DFT results

## SrPd2Ge2 (I4/mmm), at 8 GPa
PBEsol results
calculated band gap: 0.00 eV
measured: SrPd2Ge2 (I4/mmm) at ambient pressure: band gap 0 eV (a metal, no gap)

## Fe2PCl, two-dimensional structure, uniaxial Δa/a0 = -0.5%, with a the shortest lattice vector
PBE results
remark: doubtful: the cells may differ in a second way, such as a distortion that only some of them made, so their differences needn't come from the stated change
work function: 5.49 eV

## CdZn2O3 (P3m1)
PBE results
lattice constant a: 3.357 Å
c: 8.414 Å
ρ_calc: 5.886 g cm⁻³
average nearest-neighbor distance: 2.020 Å

## MoIrCuAl6 (I4mm)
LDA results
DOS near EF (about ±0.2 eV): 0.407 states/eV per atom

## CaZrO2S (P4/mmm)
PBE results
compression modulus: 112 GPa

## AuCuSi4Sn4 (C2)
MACE-MPA-0 (machine-learned potential) results
volume: 20.8 Å^3/atom

## ZrTaNbN3 (Imm2)
PBE results
DOS near EF (about ±0.2 eV): 0.381 states/eV per atom

## ordered In0.75Ga0.25Se0.5S0.5 (P3m1), (0001)-plane biaxial strain: -1.2%
PBE+D3(BJ) results
lattice constant a: 3.832 Å
c: 16.38 Å
ρ_calc: 5.071 g cm⁻³
average nearest-neighbor distance: 2.539 Å
shortest In nearest-neighbour distance: 2.523 Å
maximum first-shell bond length around indium: 2.778 Å

## K4V2O7 (C2/m)
PBE+U results
E_form: -2.38 eV atom⁻¹

## Hf7ZrC8 (C2/m), at 2.5 GPa
PBEsol results
DOS near EF (about ±0.4 eV): 0.146 states/eV per atom

## A-type Sc2O3
GW (G0W0 from PBE) results
calculated minimum direct band gap: 5.674 eV
measured: Sc2O3 (cubic, Ia-3): band gap 6.0 eV

## HfRu2IrO8 (Pmmm), biaxially strained by +4.5% in the (100) plane, cell otherwise fixed
PBE results
DOS near EF (about ±0.4 eV): 0.664 states/eV per atom
E_strained − E_unstrained: 61.34 meV/atom
avg. in-plane stress (+ = tension): 17.38 GPa

## ScCu2GaO4 (P2/m)
PBE results
mean distance between the gallium site and the 6 closest atoms: 2.043 Å

## ordered AlP0.25As0.75 (P-43m), uniaxial strain ε = -1% along [001]
PBEsol results
ρ_calc: 3.400 g cm⁻³
average nearest-neighbor distance: 2.413 Å
shortest Al nearest-neighbour distance: 2.391 Å
maximum first-shell bond length around aluminum: 2.449 Å
avg. transverse strain εT: 0.341 %

## orthorhombic GeS (Pnma)
rVV10 results
E_form: -0.43 eV atom⁻¹
measured: formation enthalpy -69 kJ/mol, or -0.358 eV/atom (orthorhombic)

## PbIn2O4 (Ama2), shear strain of +1.5% between the [001] and [010] directions
PET-MAD-S 1.6 (machine-learned potential) results
E_strained − E_unstrained: 0.117 meV/atom
σ_shear: 0.156 GPa

## cubic K2SnCl6 (Fm-3m)
PBE results
electron effective mass m*: 0.52 m_e

## LaPt5 (P6/mmm), (0001)-plane biaxial strain: +1.5%
PBE results
remark: doubtful
DOS near EF (about ±0.2 eV): 0.644 states/eV per atom

## TaWIr2 (P4/mmm)
PBE results
remark: doubtful: it includes the strain energy of another functional's geometry
E_form: -0.43 eV atom⁻¹

## Hg2Be3S2Se3 (R3m)
PET-OMat-S (machine-learned potential) results
shear modulus (VRH average): 29.45 GPa
Young's modulus E in the Hill approximation: 75.69 GPa
VRH Poisson's ratio: 0.285
isotropic aggregate VP: 4.105 km/s
shear sound speed (polycrystalline): 2.250 km/s
elastic-constant Debye temperature TD: 271.5 K

## Nb2ZrMoO8 (Pmm2), uniaxial strain ε = +3% along [010]
revPBE results
remark: doubtful: the cells may be in different spin or electronic states, so their differences needn't come from the stated change
net magnetization: 0.15 μB per atom

## ordered W0.5Mo0.5S1.5Te0.5 (P3m1), (0001)-plane biaxial strain: -1.5%
GW (G0W0 from PBE) results
calculated band gap: 1.00 eV

## InScO3 (R32)
PBE results
remark: doubtful
direction-averaged hole mass mh (harmonic mean): 1.461 m_e

## Cd2GaTaAs4 (Pmm2)
PET-OMat-S (machine-learned potential) results
volume: 27.0 Å^3/atom

## Fe (Fm-3m), NM calculation
PBEsol results
volume: 10.0 Å^3/atom
measured: Fe (Fm-3m): volume 11.58 Å³/atom (diffraction)

## inverse spinel MgGa2O4 (Imma), uniaxial strain ε = -2.4% along [010]
r2SCAN results
volume: 10.0 Å^3/atom

## SiGe11 (P3m1)
r2SCAN results
remark: doubtful: it includes the strain energy of another functional's geometry
E_form: 0.03 eV atom⁻¹

## Sc2TiSiO7 (Cm), (001)-plane biaxial strain: -1.2%
PBE results
maximum first-shell bond length around oxygen: 2.106 Å
out-of-plane strain ε⊥ for the (001) orientation: 1.251 %

## Lu2O3 (R3m)
r2SCAN results
remark: without LO-TO splitting
highest optical phonon frequency at Γ: 605 cm⁻¹
measured: Lu2O3 (Ia-3): highest zone-centre phonon 612 cm⁻¹ (Raman)

## Fe2CoNi5 (P4/mmm)
PET-OMat-S (machine-learned potential) results
remark: without LO-TO splitting
highest optical phonon frequency at Γ: 279 cm⁻¹

## PbSnTe2 (Pmma), -0.5% biaxial strain in the (001) plane
LAK results
calculated band gap: 0.00 eV

## Sn2Ga2S5 (P-3m1)
r2SCAN results
remark: doubtful: it includes the strain energy of another functional's geometry
E_form: -0.49 eV atom⁻¹